Simulation summary

compound & symmetry & system & method & remark & result & expt. \\
\hline
VTiGe$_2$Si$_2$ & F222, No. 22 & - & GGA-PBEsol & - & D$_{calc}$ 5.927 g/cc; mean NN distance 2.539 angstrom; a-axis lattice constant 4.773 angstrom; lattice constant b 8.239 angstrom; length of lattice vector c 8.556 angstrom; mean distance d$_{avg}$ of the 10 nearest atoms from the V site 2.671 angstrom & - \\
Mo$_2$PtNiSi$_4$ & Pm, No. 6 & - & GGA-PBEsol & - & D$_{calc}$ 8.305 g/cc; mean NN distance 2.331 angstrom; a-axis lattice constant 5.531 angstrom; lattice constant b 3.461 angstrom; length of lattice vector c 5.941 angstrom; angle between the a and c axes of the conventional cell 101.1 degrees & - \\
Ge$_2$Sb$_2$Se$_5$ & Cm, No. 8 & - & r²SCAN & - & D$_{calc}$ 5.348 g/cc; mean NN distance 2.603 angstrom; a-axis lattice constant 13.02 angstrom; lattice constant b 5.707 angstrom; length of lattice vector c 9.222 angstrom; angle between the a and c axes of the conventional cell 134.8 degrees & - \\
Ba$_2$AlPSe$_6$ & P4/mmm, No. 123 & - & GGA-PBE & - & D$_{calc}$ 5.170 g/cc; mean NN distance 2.721 angstrom; a-axis lattice constant 5.035 angstrom; length of lattice vector c 10.22 angstrom; mean distance d$_{avg}$ of the 6 nearest atoms from the P site 2.512 angstrom & - \\
PbC$_2$SiO$_8$ & P3m1, No. 156 & - & GGA-PBEsol & - & D$_{calc}$ 3.164 g/cc; mean NN distance 1.497 angstrom; a-axis lattice constant 4.715 angstrom; length of lattice vector c 10.56 angstrom; mean distance d$_{avg}$ of the 4 nearest atoms from the C site 1.428 angstrom & - \\
Hf3Ta3Al6C10 & P-3m1 & - & GGA-PBEsol & - & D$_{calc}$ 8.992 g/cc; mean NN distance 2.100 angstrom; a-axis lattice constant 3.282 angstrom; length of lattice vector c 26.92 angstrom; average distance from the Ta site to the atoms in its nearest-neighbour shell 2.246 angstrom & - \\
LaMoGe$_3$ & P6$_3$/mmc, No. 194 & - & GGA-PBE & - & D$_{calc}$ 7.474 g/cc; mean NN distance 2.706 angstrom; a-axis lattice constant 6.338 angstrom; length of lattice vector c 5.783 angstrom; mean distance d$_{avg}$ of the 6 nearest atoms from the Mo site 2.608 angstrom & - \\
ZrTiS$_4$ & Pmmn, No. 59 & - & GGA-PBE & - & D$_{calc}$ 2.861 g/cc; mean NN distance 2.423 angstrom; a-axis lattice constant 3.569 angstrom; lattice constant b 4.955 angstrom; mean distance d$_{avg}$ of the 2 nearest atoms from the S site 2.453 angstrom & - \\
Na$_3$BiO$_4$ & I$\bar{4}$2m, No. 121 & - & GGA-PBE & - & D$_{calc}$ 4.024 g/cc; mean NN distance 2.145 angstrom; a-axis lattice constant 5.244 angstrom; length of lattice vector c 10.27 angstrom; mean distance d$_{avg}$ of the 4 nearest atoms from the Bi site 2.028 angstrom & - \\
ReMoS$_2$Te$_2$ & P3m1, No. 156 & - & PBE+D3(BJ) & - & D$_{calc}$ 8.316 g/cc; mean NN distance 2.506 angstrom; a-axis lattice constant 3.284 angstrom; length of lattice vector c 12.86 angstrom; mean distance d$_{avg}$ of the 6 nearest atoms from the Re site 2.571 angstrom & - \\
KLuSn$_2$O$_6$ & Amm2, No. 38 & - & GGA-PBE & - & D$_{calc}$ 6.602 g/cc; mean NN distance 2.138 angstrom; a-axis lattice constant 8.174 angstrom; lattice constant b 5.721 angstrom; length of lattice vector c 5.889 angstrom; mean distance d$_{avg}$ of the 5 nearest atoms from the Lu site 2.293 angstrom & - \\
ZnNaAgSnSe$_4$ & C2, No. 5 & under 2 GPa & GGA-PBE & - & D$_{calc}$ 5.284 g/cc; mean NN distance 2.562 angstrom; mean distance d$_{avg}$ of the 8 nearest atoms from the Zn site 3.031 angstrom & - \\
RbMgBO$_3$ & P6$_3$/mmc, No. 194 & - & GGA-PBEsol & - & D$_{calc}$ 4.036 g/cc; mean NN distance 1.746 angstrom; a-axis lattice constant 5.325 angstrom; length of lattice vector c 5.648 angstrom; mean distance d$_{avg}$ of the 8 nearest atoms from the Rb site 2.705 angstrom & - \\
KBe2BO3F2 & R32 & at 20 GPa & GGA-PBEsol & - & D$_{calc}$ 3.495 g/cc; mean NN distance 1.552 angstrom; d$_{min}$(F–first shell) 1.493 angstrom; longest F bond length in the first coordination shell 1.493 angstrom; ΔV/V -31.41 % & KBe2BO3F2 (R32) at ambient pressure: density = 2.4 g/cm³ (single crystal) \\
CdAgPO4 & Cmcm & - & GGA-PBEsol & - & D$_{calc}$ 6.048 g/cc; mean NN distance 1.757 angstrom; a-axis lattice constant 5.567 angstrom; lattice constant b 9.044 angstrom; length of lattice vector c 6.876 angstrom; mean distance d$_{avg}$ of the 6 nearest atoms from the Cd site 2.315 angstrom & - \\
Cd$_4$SeS$_3$ & Pm$\bar{3}$m, No. 221 & - & GGA-PBEsol & - & D$_{calc}$ 6.402 g/cc; mean NN distance 2.726 angstrom; a-axis lattice constant 5.452 angstrom; mean distance d$_{avg}$ of the 6 nearest atoms from the Cd site 2.726 angstrom & - \\
Gd2O2Te & I4/mmm & - & GGA-PBE & - & D$_{calc}$ 7.840 g/cc; mean NN distance 2.525 angstrom; a-axis lattice constant 3.980 angstrom; length of lattice vector c 12.68 angstrom; mean distance d$_{avg}$ of the 4 nearest atoms from the Gd site 2.287 angstrom & a = 3.962, c = 12.532 Å (diffraction) \\
baddeleyite-type TiO$_2$ & - & - & GGA-PBEsol & - & D$_{calc}$ 4.650 g/cc; mean NN distance 1.908 angstrom; a-axis lattice constant 4.774 angstrom; lattice constant b 4.857 angstrom; length of lattice vector c 4.996 angstrom; angle between the a and c axes of the conventional cell 100.0 degrees & density = 4.72 g/cm³ (akaogiite) \\
CrGa$_4$ & Immm, No. 71 & - & GGA-PBE & not the ground state & D$_{calc}$ 5.868 g/cc; mean NN distance 2.516 angstrom; a-axis lattice constant 4.421 angstrom; lattice constant b 5.856 angstrom; length of lattice vector c 7.233 angstrom; mean distance d$_{avg}$ of the 12 nearest atoms from the Cr site 2.898 angstrom & - \\
D022 TaAl3 & I4/mmm & - & GGA-PBEsol & - & D$_{calc}$ 6.991 g/cc; mean NN distance 2.706 angstrom; a-axis lattice constant 3.827 angstrom; length of lattice vector c 8.495 angstrom; mean distance d$_{avg}$ of the 12 nearest atoms from the Ta site 2.808 angstrom & density = 7.02 g/cm³ (given as specific gravity), a = 3.842, c = 8.553 Å (D022) \\
diamond (C) & - & -1.5% strain applied along the [110] axis & r²SCAN & - & D$_{calc}$ 3.583 g/cc; mean NN distance 1.528 angstrom; d$_{min}$(C–first shell) 1.528 angstrom; longest C bond length in the first coordination shell 1.542 angstrom; average strain perpendicular to the loading direction 0.090 % & unstrained C (diamond, Fd-3m): density = 3.51 g/cm³ (298 K, type I) \\
cubic BaSnO$_3$ & - & biaxially strained by -2.4% in the (110) plane & GGA-PBE & - & D$_{calc}$ 7.180 g/cc; mean NN distance 2.222 angstrom; d$_{min}$(Sn–first shell) 2.037 angstrom; longest Sn bond length in the first coordination shell 2.078 angstrom; lattice strain perpendicular to the (110) planes 1.466 % & unstrained BaSnO3 (perovskite type, Pm-3m): density = 7.232 g/cm³ (X-ray cell volume) \\
Co$_3$Mn & Pm$\bar{3}$m, No. 221 & biaxially strained by +1% in the (001) plane & GGA-PBEsol & doubtful & D$_{calc}$ 9.480 g/cc; mean NN distance 2.423 angstrom; d$_{min}$(Mn–first shell) 2.423 angstrom; longest Mn bond length in the first coordination shell 2.446 angstrom; lattice strain perpendicular to the (001) planes -0.931 % & - \\
In$_5$GaN$_6$ & P31m, No. 157 & - & r²SCAN & - & D$_{calc}$ 6.805 g/cc; mean NN distance 2.070 angstrom; a-axis lattice constant 6.038 angstrom; length of lattice vector c 5.626 angstrom; mean distance d$_{avg}$ of the 4 nearest atoms from the Ga site 1.968 angstrom & - \\
CdMg$_3$S$_2$Te$_2$ & Cmm2, No. 35 & - & r²SCAN & - & D$_{calc}$ 3.711 g/cc; mean NN distance 2.573 angstrom; a-axis lattice constant 8.630 angstrom; lattice constant b 8.661 angstrom; length of lattice vector c 6.043 angstrom; mean distance d$_{avg}$ of the 4 nearest atoms from the Mg site 2.624 angstrom & - \\
GeGaSbSe$_4$ & I$\bar{4}$m2, No. 119 & - & GGA-PBEsol & - & D$_{calc}$ 5.909 g/cc; mean NN distance 2.682 angstrom; a-axis lattice constant 5.530 angstrom; length of lattice vector c 10.66 angstrom; mean distance d$_{avg}$ of the 6 nearest atoms from the Ga site 2.706 angstrom & - \\
Na$_4$Zn$_4$AsP$_3$ & P$\bar{4}$3m, No. 215 & - & GGA-PBE & - & D$_{calc}$ 3.649 g/cc; mean NN distance 2.674 angstrom; a-axis lattice constant 6.191 angstrom; mean distance d$_{avg}$ of the 10 nearest atoms from the Na site 2.930 angstrom & - \\
BaMoSe4 & I41/a & - & GGA-PBEsol & - & D$_{calc}$ 4.945 g/cc; mean NN distance 2.478 angstrom; a-axis lattice constant 6.571 angstrom; length of lattice vector c 17.09 angstrom; average distance from the Se site to the atoms in its nearest-neighbour shell 2.314 angstrom & - \\
hcp Li & P63/mmc & - & GGA-PBEsol & - & D$_{calc}$ 0.574 g/cc; mean NN distance 3.049 angstrom; a-axis lattice constant 3.051 angstrom; length of lattice vector c 4.978 angstrom; mean distance d$_{avg}$ of the 12 nearest atoms from the Li site 3.050 angstrom & density = 0.544 g/cm³ (hcp, 78 K, X-ray diffraction), a = 3.103 Å (hcp, 78 K, X-ray diffraction) \\
B2 PdIn & - & -1% strain applied along the [001] axis & GGA-PBEsol & - & D$_{calc}$ 10.72 g/cc; mean NN distance 2.813 angstrom; d$_{min}$(Pd–first shell) 2.813 angstrom; longest Pd bond length in the first coordination shell 2.813 angstrom; average strain perpendicular to the loading direction 0.445 % & - \\
Bi2Te & P-3m1 & - & PBE+D3(BJ) & - & D$_{calc}$ 9.003 g/cc; mean NN distance 3.113 angstrom; a-axis lattice constant 4.368 angstrom; length of lattice vector c 24.36 angstrom; average distance from the Te site to the atoms in its nearest-neighbour shell 3.223 angstrom & - \\
Sr$_2$HfSnO$_6$ & I4/m, No. 87 & - & GGA-PBEsol & - & D$_{calc}$ 7.078 g/cc; mean NN distance 2.164 angstrom; a-axis lattice constant 5.695 angstrom; length of lattice vector c 8.222 angstrom; mean distance d$_{avg}$ of the 6 nearest atoms from the Hf site 2.059 angstrom & - \\